| Crystal | Symmetry | Case | measured | Method | Remark | Result |
|---|---|---|---|---|---|---|
| AlCa2CoO5 | P1, triclinic | - | - | DFT-r2SCAN | not the ground state | largest local magnetic moment (spin contribution) 2.808 Bohr magnetons; ΔH_mix relative to Ca2Al2O5 (Ima2) and Ca2Co2O5 (Ima2) 13.21 meV/atom |
| ordered Sr0.5Ca0.5AgNiSi2 | C222, orthorhombic | - | - | DFT-HSE06 | without LO-TO splitting | highest phonon wavenumber at q = 0 (without LO–TO splitting) 364 cm⁻¹ |
| GeO8Si2Ti | Immm, orthorhombic | under biaxial strain of +1.6% in the (001) plane, other dimensions fixed | - | DFT-r2SCAN | - | lowest q = 0 optical phonon frequency ν_opt (minus sign if imaginary) 126.9 cm⁻¹; direction-averaged optical dielectric constant 4.454; directionally averaged long-wavelength refractive index 2.111 |
| AsCu3S4 | P-43m, cubic | under uniaxial strain of -2% in the [110] direction | - | DFT-PBEsol | - | lowest q = 0 optical phonon frequency ν_opt (minus sign if imaginary) 78.09 cm⁻¹ |
| CuSnF6 | P-1 | -4.5% uniaxial strain along [010], other dimensions held | - | DFT-HSE06 | - | calculated E_gap 4.25 eV |
| alpha-cristobalite GeO2 | P41212 | +2.25% uniaxial strain along [100], other dimensions held | unstrained GeO2 (P42/mnm): electronic permittivity 4.1 (in the basal plane); unstrained GeO2 (amorphous): refractive index 1.608 (at 589 nm, 293 K) | DFT-r2SCAN | - | lowest q = 0 optical phonon frequency ν_opt (minus sign if imaginary) 69.40 cm⁻¹; direction-averaged optical dielectric constant 2.740; directionally averaged long-wavelength refractive index 1.655 |
| GeInTe | R-3m, rhombohedral | in the InSnTe lattice | - | r2SCAN+rVV10 | without LO-TO splitting | highest phonon wavenumber at q = 0 (without LO–TO splitting) 223 cm⁻¹ |
| Mo3Nb2Ta | Amm2, orthorhombic | - | - | PET-MAD-S 1.6 (machine-learned potential) | - | Hill shear modulus 66.05 GPa; modulus of elasticity (Hill average) 173.4 GPa; Poisson's ratio from the Hill-averaged bulk and shear moduli 0.313; polycrystalline longitudinal sound velocity 4.747 km s⁻¹; speed of sound (shear waves, polycrystal) 2.477 km s⁻¹; Debye temperature (elastic) 321.9 K |